DFT results

r2SCAN predicts that Ca<sub>2</sub>PdCuN<sub>2</sub> (space group Pmmm) has a cell volume per atom of 15.9 Å3/atom.
HSE06 predicts that Rb2VCl3F (space group Immm) (+1.6% uniaxial strain along [001]) (remark: not the ground state) has a total magnetic moment per atom of 0.43 μB/atom.
PBEsol+SOC predicts that Nd<sub>2</sub>Ir<sub>3</sub>Pt (space group R-3m) has a total magnetic moment per atom of 1.04 μB/atom.
HSE06 gives PtRh<sub>2</sub>Ga (space group Cmmm) a cell volume per atom of 14.0 Å3/atom.
Experimentally, unstrained HfSi (Pnma) has a volume of 16.97 Å³/atom (diffraction). MACE-MPA-0 (machine-learned potential) predicts that FeB-type hafnium monosilicide (space group Pnma) (+1.5% biaxial strain parallel to (100)) has a cell volume per atom of 17.3 Å3/atom.
SCAN+rVV10 predicts that ordered InP<sub>0.4</sub>As<sub>0.4</sub>Sb<sub>0.2</sub> (space group R3m) has a cell volume per atom of 28.1 Å3/atom.
PBEsol predicts that Ca<sub>4</sub>GeS<sub>5</sub> (space group I4) has a bulk elastic modulus of 59 GPa.
vdW-DF-cx gives Cu<sub>2</sub>VTeS<sub>3</sub> (space group Cm) (+0.75% biaxial strain parallel to (001)) a computed band gap of 0.00 eV.
r2SCAN predicts that strontium hexafluorozirconate (space group Fm-3m) has a shear modulus (VRH average) of 18.76 GPa, a Hill Young's modulus E<sub>H</sub> of 50.16 GPa and a ν (Hill average) of 0.337.
r2SCAN predicts that SrYRu2Si2 (space group P4mm) has a formation energy per atom of -0.73 eV/atom.
SCAN+rVV10 predicts that KRb2BiF6 (space group R3) has a formation energy per atom of -2.82 eV/atom.
Experimentally, Nb3Bi (Pm-3n) has a band gap of 0 eV (A15, a metal, no gap). WC gives Nb3Bi (space group Pm-3n) a computed band gap of 0.00 eV.
PBEsol predicts that HfTiWCu (space group Imm2) has a D(E) averaged from about 0.4 eV below to about 0.4 eV above E<sub>F</sub> of 0.733 states/eV per atom and a largest normal-mode wavenumber at the simulation cell's Brillouin-zone center of 250.6 cm^-1.
r2SCAN predicts that Cd<sub>2</sub>MgS<sub>2</sub>Se (space group Imm2) has a computed band gap of 2.07 eV.
optB88-vdW predicts that HfCuSn (space group P-6m2) has a D(E) averaged from about 0.2 eV below to about 0.2 eV above E<sub>F</sub> of 0.402 states/eV per atom.
r2SCAN+rVV10 predicts that TiV2MoO6 (space group R3) (remark: doubtful) has a total magnetic moment per atom of 0.20 μB/atom.
HSE06 gives PtAlSi (space group F-43m) a second-order elastic constant C<sub>44</sub> of 57.43 GPa, a ν (Hill average) of 0.382, an isotropic aggregate V<sub>P</sub> of 5.092 km/s, a v<sub>t</sub> (polycrystal) of 2.224 km/s and a θ<sub>D</sub> from the mean sound velocity of 295.5 K.
In experiments on unstrained YPtSb (F-43m), the band gap is 0.16 eV (high-temperature resistivity). r2SCAN0 predicts that YPtSb (space group F-43m) (-2.25% uniaxial strain along [111]) has a computed smallest direct gap of 1.464 eV.
MS-B86bl gives Ag4CuAu3Bi4 (space group I-42m) (remark: doubtful: it includes the strain energy of another functional's geometry) a formation energy per atom of 0.04 eV/atom.
HSE12 gives InBiTe2 (space group R-3m) (remark: without LO-TO splitting) a highest Γ-point phonon frequency of 109 cm^-1.
PET-OMat-S (machine-learned potential) gives Mn<sub>3</sub>Ni<sub>2</sub> (space group Immm) a bulk elastic modulus of 160 GPa.
PBEsol gives W2RuNi (space group I4/mmm) a lowest ω<sub>opt</sub>(Γ) (< 0 if imaginary) of 134.7 cm^-1, a ρ<sub>ph</sub>(300 K) in the ab plane of 9.620 μΩ cm, a ρ<sub>ph</sub>(300 K) along c of 12.08 μΩ cm, an electron-phonon coupling constant λ of 0.382 and an electron MFP at 300 K of 9.884 nm.
PET-OMat-S (machine-learned potential) predicts that ordered AgGaS<sub>1.5</sub>Te<sub>0.5</sub> (space group C2) (remark: without LO-TO splitting) has a highest Γ-point phonon frequency of 316 cm^-1.
MACE-MPA-0 (machine-learned potential) predicts that Sc4PAsBi2 (space group P2/m) (at 0.5 GPa) has a cell volume per atom of 22.9 Å3/atom.